Calculated properties

Calculations on Li$_2$Mg$_6$Pd (P$\bar{3}$m1, no. 164) with DFT (r2SCAN) yield a mean atomic volume of 19.3 Å3/atom. Calculations on Y$_3$Ag$_3$Bi$_4$ (I$\bar{4}$3d, no. 220) with r²SCAN+rVV10 yield a mean atomic volume of 25.6 Å3/atom. With DFT (r2SCAN), we obtain for Sc4ZrIr5 (P4/mmm) a mean atomic volume of 16.9 Å3/atom. Calculations on Ti$_2$Al (P6$_3$/mmc, no. 194) with DFT (r2SCAN) yield a mean atomic volume of 16.4 Å3/atom. Calculations on LiRh2Zn3 (Cmmm) with DFT (r2SCAN) yield a mean atomic volume of 13.4 Å3/atom. Calculations on C36 TaZn2 (P63/mmc) with DFT (r2SCAN) yield a mean atomic volume of 14.5 Å3/atom. With DFT (r2SCAN), we obtain for Mg$_2$VNi$_3$Sb$_3$ (Cc, no. 9) a mean atomic volume of 17.5 Å3/atom. With DFT (r2SCAN), we obtain for Ba6Cu11F34 (P-1) a mean atomic volume of 13.6 Å3/atom. When it is measured, the volume is 13.69 Å³/atom (diffraction). With DFT (r2SCAN), we obtain for Cm$_6$OsO$_{12}$ (R$\bar{3}$, no. 148) a mean atomic volume of 14.5 Å3/atom. With DFT (r2SCAN), we obtain for Ba$_3$RhIn (Pm, no. 6) a mean atomic volume of 40.4 Å3/atom. Calculations on CoTh$_4$Se$_2$S (P2/m, no. 10) with r²SCAN+rVV10 yield a mean atomic volume of 25.1 Å3/atom. Calculations on Sr3TiTa2O9 (C2/m) with r²SCAN+U yield a mean atomic volume of 12.9 Å3/atom.